Calculated properties

formula & symmetry & case & experiment & functional & remark & average volume per atom [Å³/atom] \\
\hline
Fe5Ru & Cmmm & - & - & r2SCAN & - & 12.3 \\
In5AlAs6 & P3m1 & uniaxial [1-100] strain of -1.5% & - & r2SCAN & - & 27.3 \\
Ga3GeCN3 & Pm & - & - & PET-OMat-S (machine-learned potential) & - & 11.9 \\
Zr3FeRh2 & P4/mmm & - & - & SevenNet-0 (machine-learned potential) & doubtful: it relaxed to a cell whose proportions differ from the given one's by over 8% & 17.2 \\
Sr2LuPO6 & Fm-3m & R-3 before relaxation & - & HSE06 & - & 11.7 \\
Cu6AsN & Fm-3m & - & - & PET-OMAD-S (machine-learned potential) & - & 17.7 \\
B2NP & P3m1 & at 16 GPa & - & GFN1-xTB (tight binding) & - & 8.4 \\
K6Hg3O & C2/m & at 3 GPa & - & PBEsol & - & 28.8 \\
Sc3Sb2Se & Immm & -1.2% uniaxial strain along [100] & - & PET-OMAD-S (machine-learned potential) & - & 22.7 \\
NaYO2 & P63/mmc & +2% uniaxial strain along [11-20] & unstrained NaYO2 (C2/c): volume 13.62 Å³/atom (diffraction) & r²SCAN+SOC & - & 14.2 \\
NaCl & P4_2/mnm & - & NaCl (Fm-3m): volume 22.43 Å³/atom (diffraction) & r2SCAN & - & 30.5 \\
Ba3Fe2PbO9 & P-3m1 & - & - & PET-OMat-S (machine-learned potential) & not the ground state & 14.1 \\
ScNiCuZn & F-43m & - & - & PBEsol & - & 13.7 \\
LaAl3 & Pmmn & - & - & r2SCAN & - & 22.2 \\
BaPdCuGa & R3m & (0001) biaxial strain, ε = +1.5% & - & rev-vdW-DF2 & - & 24.1 \\
HfV2Al2In2 & Imm2 & - & - & HSE06 & - & 17.3 \\
MgZn2O3 & P3m1 & at 5 GPa & - & vdW-DF-C09 & - & 11.6 \\
La2YLuO6 & P-6m2 & - & - & r²SCAN+D3(BJ) & - & 20.2 \\
Ti4PAsBiSb & P2/m & - & - & SOGGA & - & 18.5 \\
HfZr2WN4 & P2/m & - & - & PBEsol & - & 11.2 \\
BaAlGeF & P4/nmm & - & - & HSE06 & - & 22.2 \\
3R-AgInO2 & - & uniaxial [1-100] strain of +1.2% & unstrained AgInO2 (R-3m): volume 14.63 Å³/atom (diffraction) & r2SCAN & - & 14.8 \\
Li3MoO3F3 & R3 & (0001) biaxial strain, ε = -1% & - & PBEsol & - & 10.1 \\
InBSb2 & P-4m2 & - & - & LDA & - & 24.4 \\
Mg3SnSe4 & Cmmm & - & - & optB88-vdW & - & 23.2 \\
ordered Ga0.375Al0.625 & Cmmm & - & - & PET-OMAD-S (machine-learned potential) & - & 16.5 \\
PbSn4S5 & R-3m & - & - & PBEsol & - & 24.1 \\
Mg2CuGaSe4 & I-42m & - & - & PET-OMAD-S (machine-learned potential) & - & 23.7 \\
AlPOS3 & P1 & - & - & B3PW91 & - & 21.6 \\
AlNi4Sb & F-43m & - & - & PET-OMat-S (machine-learned potential) & - & 13.2 \\
ordered In0.75Al0.25As & P3m1 & - & - & SCAN+rVV10 & - & 26.6 \\
Mg2AuGaSe4 & I-42m & at 6 GPa & - & AM05 & - & 23.5 \\